{"compound": "Li2Ta5Ru3Ir3Al2Sn3", "space_group": "Imm2, orthorhombic", "method": "r2SCAN", "V/N [Å³/atom]": 16.5}
{"compound": "Lu3Y3Ni2", "space_group": "Pmc21, orthorhombic", "method": "r2SCAN", "V/N [Å³/atom]": 25.2}
{"compound": "Ni4Pd", "space_group": "Immm, orthorhombic", "method": "r2SCAN", "V/N [Å³/atom]": 11.5}
{"compound": "RbSc4As3Te2", "space_group": "R-3m", "method": "r2SCAN", "V/N [Å³/atom]": 25.2}
{"compound": "CsTi2W7Si18N36", "space_group": "P-6m2", "method": "r2SCAN", "V/N [Å³/atom]": 13.3}
{"compound": "Sr3SnSeS3", "space_group": "Pm-3m, cubic", "method": "r2SCAN", "V/N [Å³/atom]": 27.7}
{"compound": "AgBi", "space_group": "Pmma, orthorhombic", "method": "optB86b-vdW", "V/N [Å³/atom]": 24.5}
{"compound": "Hg2Ru2O7", "space_group": "Fd-3m", "method": "r2SCAN", "V/N [Å³/atom]": 12.2, "measured": "volume = 12.06 Å³/atom (293 K, diffraction)"}
{"compound": "zirconium monosulfide", "space_group": "P4/nmm, tetragonal", "method": "r²SCAN+rVV10", "V/N [Å³/atom]": 17.8, "measured": "volume = 19.88 Å³/atom (diffraction)"}
{"compound": "CuGaO2", "space_group": "P-4m2", "method": "r2SCAN", "V/N [Å³/atom]": 11.7, "measured": "CuGaO2 (R-3m): volume = 11.32 Å³/atom (diffraction)"}
{"compound": "MgNiO3", "space_group": "R-3, rhombohedral", "method": "r²SCAN+rVV10", "V/N [Å³/atom]": 9.2}
{"compound": "Tb2PbO", "space_group": "P4/nmm, tetragonal", "method": "r2SCAN", "V/N [Å³/atom]": 22.6}
{"compound": "In2SeS2", "space_group": "Cc, monoclinic", "method": "r²SCAN+rVV10", "V/N [Å³/atom]": 27.0}
{"compound": "LiCuO2", "space_group": "P21/m, monoclinic", "method": "r²SCAN+U", "V/N [Å³/atom]": 9.4}
{"compound": "BaSc2O4", "space_group": "C2/c, monoclinic", "method": "r2SCAN", "V/N [Å³/atom]": 14.0, "measured": "volume = 14.05 Å³/atom (diffraction)"}
{"compound": "Hf7Ta2C6Te3", "space_group": "P63/mcm", "method": "r2SCAN", "V/N [Å³/atom]": 15.4}
{"compound": "ScZr3C3", "space_group": "C2/m, monoclinic", "method": "r²SCAN+rVV10", "V/N [Å³/atom]": 14.9}
{"compound": "Th2Hf3", "space_group": "Cmcm, orthorhombic", "method": "r2SCAN", "V/N [Å³/atom]": 26.7}
{"compound": "YMg5SiH", "space_group": "P4/nmm, tetragonal", "method": "r2SCAN", "V/N [Å³/atom]": 19.3}
{"compound": "PrGaO3", "space_group": "R-3c", "method": "HSE06", "V/N [Å³/atom]": 11.6}
{"compound": "In3AlO6", "space_group": "Pnma, orthorhombic", "method": "r2SCAN", "V/N [Å³/atom]": 12.7}
{"compound": "ScHf7TiN11", "space_group": "Cm, monoclinic", "method": "PBEsol", "V/N [Å³/atom]": 11.5}
{"compound": "Ti4V5", "space_group": "I4/mmm, tetragonal", "method": "PBEsol", "V/N [Å³/atom]": 14.4}
{"compound": "Rb12BaY13SbS25", "space_group": "R3, rhombohedral", "method": "r2SCAN", "V/N [Å³/atom]": 27.7}